DFT results

DFT (PBEsol) run on Sc2GaAlS6 in Cm finished: reciprocal of the direction-averaged inverse hole effective mass = 1.323 m_0
rSCAN run on Fe2InO4 in R-3m, non-spin-polarized finished: electronic density of states near the Fermi level (within about 0.4 eV) = 0.559 states/eV per atom, energy difference E − E(FM start) = 1478 meV per Fe atom
DFT (PBEsol) run on rock salt tin antimonide in Fm-3m finished: average volume per atom = 28 Å3/atom; vs experimental value: volume = 28.79 Å³/atom (diffraction)
DFT-LDA run on Ge2Ga2Te5 in P-3m1 finished: E_form = -0.1 eV per atom